| Compound | Space group | Case | Functional | Remark | Result | measured |
|---|---|---|---|---|---|---|
| monoclinic In$_2$AlGaTe$_4$ | Cm, no. 8 | - | r2SCAN meta-GGA | - | reflectance R at λ = 589 nm 43.70 %; refractive index at 589 nm 4.526; k at 589 nm 1.272; refractive index at 193 nm 1.292; k at 193 nm 2.315 | - |
| monoclinic C$_{22}$H$_{14}$N$_2$ | P2$_1$/c, no. 14 | P = 2 GPa | rVV10 | - | volume 8 Å³ per atom | C22H14N2 (P21/c) at ambient pressure: volume = 9.59 Å³/atom (293 K, diffraction) |
| trigonal CsK$_2$I$_3$ | P-3m1, no. 164 | - | r2SCAN meta-GGA | - | elastic stiffness constant C$_{13}$ 9.32 GPa; elastic stiffness constant C$_{33}$ 16.59 GPa; elastic stiffness constant C$_{44}$ 9.53 GPa; VRH Poisson's ratio 0.284; speed of sound (longitudinal, polycrystalline) 2.383 km s⁻¹; polycrystalline transverse sound velocity 1.308 km s⁻¹ | - |
| WPdNi6 | P4/mmm | - | HSEsol | - | volume 11 Å³ per atom | - |
| tetragonal Si$_3$Ge$_2$Sn | I-4m2, no. 119 | - | LAK | doubtful: it includes the strain energy of another functional's geometry | formation energy from the elements 0.1 eV atom⁻¹ | - |
| rhombohedral Na$_3$VTe$_4$ | R3m, no. 160 | - | r2SCAN meta-GGA | - | compression modulus 19 GPa | - |
| orthorhombic PdSn$_3$ | Cmce, no. 64 | +3% biaxial strain parallel to (100) | AM05 | - | calculated bandgap energy 0.0 eV | - |
| CsRbBi3 | Fmmm | - | PET-OMAD-S (machine-learned potential) | - | formation energy from the elements -0.3 eV atom⁻¹ | - |
| tetragonal SiO$_2$ | I4/m, no. 87 | - | r2SCAN meta-GGA | - | electron effective mass 0.45 m_0 | SiO2 (amorphous): electron mass = 0.5 m_e (film, tunnelling effective mass, thermally grown thin oxide, Fowler-Nordheim tunnelling) |
| tetragonal Ba$_2$NiP$_2$ | I4/mmm, no. 139 | P = 3 GPa | DFT (PBEsol) | doubtful: the average over energy may be far from the value at the Fermi level itself, and can even change the other way | D(E) averaged from about 0.2 eV below to about 0.2 eV above E$_F$ 0.917 states/eV per atom | - |
| triclinic C$_{10}$H$_{10}$Cl$_2$HgN$_6$O$_2$ | P-1, no. 2 | P = 4.5 GPa | rVV10 | - | hole conductivity effective mass (directional harmonic mean) 1.525 m_0 | - |
| Cu2CdHfSe4 | Ama2 | - | SevenNet-0 (machine-learned potential) | - | compression modulus 39 GPa | - |
| orthorhombic TiNbSb | Pnma, no. 62 | - | vdW-DF3-opt1 | - | D(E) averaged from about 0.4 eV below to about 0.4 eV above E$_F$ 0.635 states/eV per atom | - |
| ilmenite-type CuVO$_3$ | R-3, no. 148 | +1.5% [0001] uniaxial strain | r2SCAN meta-GGA | - | volume 10 Å³ per atom | - |
| monoclinic B$_2$PAs | Cm, no. 8 | - | DFT-LDA | - | calculated lowest direct bandgap 1.343 eV | - |
| rhombohedral RbTaBr$_6$ | R-3m, no. 166 | - | HSEsol | - | calculated bandgap energy 2.8 eV | - |